DFT (LDA) run on Al2TlZr in P4/mmm finished: density of states within about 0.2 eV of the Fermi level = 0.536 states/eV per atom, shear modulus (Hill average) = 31.64 GPa, Young's modulus (Hill average) = 85.67 GPa, elastic constant C11 = 128.4 GPa, elastic constant C12 = 111.5 GPa, elastic constant C13 = 63.75 GPa
DFT-PBEsol run on La2BiSbO4Te2 in Amm2 finished: bulk modulus = 73 GPa
DFT-PBEsol run on C3N6Y2 in R-3c, +3.6% biaxial (0001) strain at constant perpendicular cell length finished: energy relative to the unstrained cell = 15.99 meV/atom, mean in-plane stress, positive in tension = 4.432 GPa
BLYP run on Bi6FePt in C2/m, at the lattice parameters of FePtSb6 finished: calculated band gap = 0.00 eV
DFT-PBEsol run on BaCdNaP in P4/nmm finished: formation energy = -0.36 eV/atom
v2-sregTM run on Te4TiZr in P2/m, +2% strain applied along the [001] axis finished: density of states within about 0.2 eV of the Fermi level = 0.339 states/eV per atom
optB88-vdW run on Ge2Hf3 in P4/mbm, -3.6% (001) biaxial strain finished: calculated band gap = 0.00 eV [observed: unstrained Ge2Hf3 (P4/mbm): band gap = 0 eV (metallic, no gap)]
DFT-r2SCAN run on FeSe6Sr2W in Fm-3m finished: calculated band gap = 0.00 eV
DFT-PBEsol run on K2O in R-3m (remark: doubtful) finished: static dielectric constant = 6.8 [observed: K2O (Fm-3m): static permittivity = 16 (at 450 MHz)]
r2SCAN+D3(BJ)-ATM run on Ba2Cd2Cu2Te5 in C2/m finished: hole mass (harmonic mean over directions) = 0.326 m_e
DFT (LDA) run on BaIrNiSi2 in I-4m2 finished: density of states within about 0.2 eV of the Fermi level = 0.575 states/eV per atom
DFT-HSE06 run on Mg4Zr4NiPd7 in Cm finished: formation energy = -0.70 eV/atom
HSEsol run on MoCr3Al2C2 in P3m1 finished: calculated band gap = 0.00 eV
PET-OMat-S (machine-learned potential) run on W3Si2 in P4/mbm, -1% biaxial strain in the (001) plane finished: volume = 14.5 Å³/atom
DFT-PBEsol run on Pt4W in I4/m finished: density of states within about 0.2 eV of the Fermi level = 0.854 states/eV per atom
DFT-PBEsol run on 4H-SZn, +2% strain applied along the [0001] axis finished: volume = 19.4 Å³/atom [observed: unstrained SZn (4-layer polytype, P63mc): volume = 19.81 Å³/atom (diffraction)]
DFT (LDA) run on Ge2Ni3Pd in P4mm finished: formation energy = -0.40 eV/atom
MACE-MPA-0 (machine-learned potential) run on AgAl4Cu2Ir in P3m1, -1.6% strain applied along the [0001] axis finished: energy relative to the unstrained cell = 2.414 meV/atom, uniaxial stress, positive in tension = -3.268 GPa
PET-OMAD-S (machine-learned potential) run on AlGa2N3 in Cmc21 finished: volume = 11.1 Å³/atom
LAK run on AgInSn2Te4 in P2/m finished: density of states within about 0.2 eV of the Fermi level = 0.386 states/eV per atom
DFT-PBEsol run on SSeSrZn in R3m finished: hole mass (harmonic mean over directions) = 0.381 m_e
DFT-HSE06 run on Ru6Cu2IrCo6 in Cm, -1.6% uniaxial strain along [001] (remark: not the ground state) finished: calculated band gap = 0.00 eV
DFT (LDA) run on Cd2CsLi2RbTe4 in C222 finished: calculated band gap = 1.46 eV
MACE-MPA-0 (machine-learned potential) run on LaS2Tl in R-3m, P2/m chemical order, 50% hetero-pairs finished: volume = 29.9 Å³/atom
MACE-MPA-0 (machine-learned potential) run on Ru3RhCo6 in P3m1 finished: formation energy = 0.12 eV/atom
SevenNet-0 (machine-learned potential) run on Cu2In5 in C2/m (remark: doubtful: it relaxed to a cell whose proportions differ from the given one's by over 8%) finished: formation energy = 0.09 eV/atom
r2SCAN+D3(BJ) run on S2Sb2Se in R3m finished: hole mass (harmonic mean over directions) = 0.579 m_e, shear modulus (Hill average) = 23.04 GPa, Young's modulus (Hill average) = 57.30 GPa, elastic constant C11 = 100.1 GPa, elastic constant C12 = 29.28 GPa
rev-vdW-DF2 run on cristobalite-type GeO2 in P41212 finished: calculated smallest direct gap = 3.035 eV [observed: GeO2 (rutile, P42/mnm): optical gap = 5.35 eV (direct-allowed transition)]
DFT-HSE06 run on Ag2MgSiO4 in I-4, at 6 GPa finished: lattice constant a = 4.909 Å, lattice constant c = 8.252 Å, density = 5.546 g/cm³, mean distance to the nearest neighbour = 1.842 Å, shortest distance from Mg to its first shell of neighbours = 1.915 Å, longest distance from Mg to its first shell of neighbours = 1.915 Å
rVV10 run on Cu2O3Zr in P21/m finished: volume = 13.1 Å³/atom
DFT-HSE06 run on Fe2MgO9Sr3 in P-3m1, -4.5% biaxial (0001) strain at constant perpendicular cell length finished: calculated band gap = 1.53 eV
DFT-PBEsol run on CoMoPt6 in P4/mmm (remark: not the ground state) finished: density of states within about 0.4 eV of the Fermi level = 1.224 states/eV per atom, largest spin moment on one atom = 1.964 μB